When Hf3PtAu2Zn3 [P-62m] is calculated with DFT-r2SCAN, the volume is 17.6 Å³/atom.
When Fe5Al3 [Im-3m] is calculated with DFT-r2SCAN, the volume is 12.5 Å³/atom.
When LaY₁₄Zr [P4/mmm] is calculated with DFT-r2SCAN, the volume is 33.0 Å³/atom.
When GaBF₄ [I4̄2m] is calculated with DFT-r2SCAN, the volume is 15.3 Å³/atom.
We ran r2SCAN+rVV10 on C₂₆H₂₄Cl₂FeN₈O₁₀S₂ [P1̄] and found that its volume is 10.1 Å³/atom.
We ran DFT-r2SCAN on Ag9GaAl2 [P4/mmm] and found that its volume is 16.7 Å³/atom.
We ran r2SCAN+rVV10 on TlNiS [P2₁/c] and found that its volume is 20.6 Å³/atom.
When CmSeCl [Pnma] is calculated with DFT-r2SCAN, the volume is 23.6 Å³/atom.
When Mg3IO6 [R-3] is calculated with DFT-r2SCAN, the volume is 11.7 Å³/atom.
When InSn₂Sb₃ [I4/mmm] is calculated with r2SCAN+rVV10, the volume is 28.2 Å³/atom.
We ran DFT-r2SCAN on UCo₂ [Fd3̄m] and found that its volume is 13.6 Å³/atom. Experiment gives UCo2 (Fd-3m) a volume of 14.16 Å³/atom (diffraction).
When La₂NiSi₂ [C2/m] is calculated with DFT-r2SCAN, the volume is 22.4 Å³/atom.
We ran r2SCAN+rVV10 on KNa₂AgBr₄ [Cmcm] and found that its volume is 28.5 Å³/atom.
When Ti₃S [P4₂/n] is calculated with DFT-r2SCAN, the volume is 14.9 Å³/atom.
When ZrMnRuRh [F-43m] is calculated with DFT-r2SCAN, the volume is 15.7 Å³/atom.
When FeZn [I4/mmm] is calculated with DFT-r2SCAN, the volume is 12.6 Å³/atom.
We ran DFT-r2SCAN on Ce₂US₅ [Pnma] and found that its volume is 23.1 Å³/atom.
When Sc12C5S [C2/m] is calculated with DFT-r2SCAN, the volume is 18.3 Å³/atom.
We ran DFT-r2SCAN on La2Zn4InSi3 [P-4m2] and found that its volume is 19.7 Å³/atom.
When V₅Mn₄Fe [P4/mmm] is calculated with DFT-r2SCAN, the volume is 13.2 Å³/atom.
We ran DFT-r2SCAN on Cu2AsPO7 [Cm] and found that its volume is 11.6 Å³/atom.
We ran r2SCAN+rVV10 on AlReCl₈ [Cmcm] and found that its volume is 25.8 Å³/atom.
We ran DFT-r2SCAN on Nb₅Fe₄Si₄ [I4/m] and found that its volume is 14.4 Å³/atom.
We ran DFT-r2SCAN on EuCdPb [P6₃mc] and found that its volume is 29.0 Å³/atom.
When Ti5Rh6Al [Immm] is calculated with DFT-r2SCAN, the volume is 14.5 Å³/atom.
We ran DFT-r2SCAN on spinel cadmium gallium oxide and found that its volume is 11.4 Å³/atom.
When Cs₂CeCd₃F₁₂ [R3̄m] is calculated with DFT-r2SCAN, the volume is 21.3 Å³/atom.
We ran r2SCAN+rVV10 on BiZnO₂F [P2₁/m] and found that its volume is 14.3 Å³/atom.
When LiAg₂Al [Fm3̄m] is calculated with DFT-r2SCAN, the volume is 15.5 Å³/atom. Measurements on LiAg2Al (Fm-3m) find a volume of 15.74 Å³/atom (diffraction).
When Ta5W5Mo2 [C2/m] is calculated with DFT-r2SCAN, the volume is 16.6 Å³/atom.
We ran DFT-r2SCAN on YPTe [Pnma] and found that its volume is 24.9 Å³/atom.
When NaLi₃Pa₄O₁₂ [Im3̄] is calculated with DFT-r2SCAN, the volume is 13.6 Å³/atom.